Simulation summary

compound  space group  case  functional  result  experiment
SnMoO4F2  P-1  -  G0W0@r2SCAN  bandgap calculated with G0W0 3.71 eV  -
Cs2HfO3  Cmcm  -  r2SCAN+rVV10  theoretical Eg^dir 4.54 eV  -
NaLiPtCuSn2  P2_1/c, no. 14  -  r2SCAN meta-GGA  ΔEf -0.33 eV/atom  -
KCu3O4  Cmmm  -  r2SCAN+U+rVV10  density 4.37 g/cm³  -
CdGaSbS  R3m  -  r2SCAN+rVV10  average volume per atom 26.8 Å3/atom  -
CsTb7Ni4Cu12Si14Sb2  P4/mmm, no. 123  -  r2SCAN meta-GGA  density 7.11 g/cm³; energy relative to competing phases 14 meV atom⁻¹; total density of states (TDOS) at EF 0.27 per eV per atom  -
Ti9O2N8  P-1  -  r2SCAN meta-GGA  B0 250 GPa  -
MnSb2O6  P-31m, no. 162  -  r2SCANh  magnetization M 0.00 μB per atom  saturation moment per atom 0.5444 μB (powder, in a saturating field, 2.4 K, pulsed-field magnetisation up to 25 T)
ZrRu3C  Pm-3m  -  r2SCAN meta-GGA  magnetization M 0.00 μB per atom  -
ErPdGa2(010)  Cmcm, no. 63  -  r2SCAN meta-GGA  surface energy 1.28 J/m²  -
Rh2Bi  Fm-3m, no. 225  -  r2SCAN meta-GGA  shear modulus G 39 GPa; Young's modulus 107 GPa  -
P  P2_1/m, no. 11  -  HSE06 hybrid DFT  ΔEf -0.02 eV/atom  P (red, triclinic): formation enthalpy -17.6 kJ/mol (298 K)
Tl3TaS4  I-43m, no. 217  -  r2SCAN meta-GGA  ΔEf -0.82 eV/atom  -
TaCu6Ga6(101)  Immm, no. 71  -  r2SCAN meta-GGA  Ead (intact NH3, r2SCAN) -1.26 eV  -
WO2  Pbcn  -  r2SCAN meta-GGA  average volume per atom 10.9 Å3/atom  WO2 (P21/c): volume 11.09 Å³/atom (diffraction)
MgZnSiO4  Pnma, no. 62  -  HSE06 hybrid DFT  magnetization M 0.00 μB per atom  -
CuAu-ordered CuInSe2  -  -  r2SCAN+rVV10  density 5.77 g/cm³; energy relative to competing phases -31 meV atom⁻¹; cohesive energy per atom 3.58 eV/atom; total density of states (TDOS) at EF 0.00 per eV per atom  CuInSe2 (I-42d): cohesive energy 3.239 eV per atom (heat of atomization); CuInSe2 (chalcopyrite, I-42d): density 5.77 g/cm³
BaSrPd3P3  Immm, no. 71  -  r2SCAN meta-GGA  B0 93 GPa  -
BiCuTe2  Pnma, no. 62  -  r2SCAN+D4  shear modulus G 19 GPa; Young's modulus 49 GPa  -
Rb2PdS  Cmcm, no. 63  -  HSE06 with spin-orbit coupling  Eg,dir − Eg (HSE06+SOC) 0.00 eV; decrease in the HSE06 bandgap on including SOC 0.01 eV  -
NaAlHfO4  Pnma, no. 62  -  HSE06 hybrid DFT  theoretical energy band gap 5.57 eV  -
A15 W  -  spin polarization neglected  r2SCAN meta-GGA  ΔEf 0.11 eV/atom  -
TaPt3(010)  Pmmn, no. 59  -  r2SCAN meta-GGA  surface energy 1.96 J/m²  -
ZnAlPSe  R3m  -  r2SCAN+rVV10  density 3.95 g/cm³; energy relative to competing phases 8 meV atom⁻¹; cohesive energy per atom 3.69 eV/atom  -
Sn3WTeSe4  Pc, no. 7  -  HSE06+D3  average volume per atom 24.4 Å3/atom  -
TlBa2NbO6(210)  Fm-3m, no. 225  -  r2SCAN meta-GGA  ionization potential 5.30 eV  -
InTaF6  P2/c  -  HSE06 hybrid DFT  theoretical energy band gap 4.62 eV  -
YAlO3  R-3c  -  r2SCAN meta-GGA  average volume per atom 10.1 Å3/atom  YAlO3 (P63/mmc): volume 12.34 Å³/atom (diffraction)
SrCaZn3Se5  P2_13, no. 198  -  r2SCAN+rVV10  magnetization M 0.00 μB per atom  -
In3GaN4  I-42m, no. 121  -  r2SCAN meta-GGA  theoretical energy band gap 0.26 eV  -
Ba2H3(OH)  P2_1/m, no. 11  (011) surface plane  r2SCAN+rVV10  surface energy 0.54 J/m²  -
MgMoO4(01-1)  P-1, no. 2  -  r2SCAN+rVV10  ionization potential 7.24 eV  -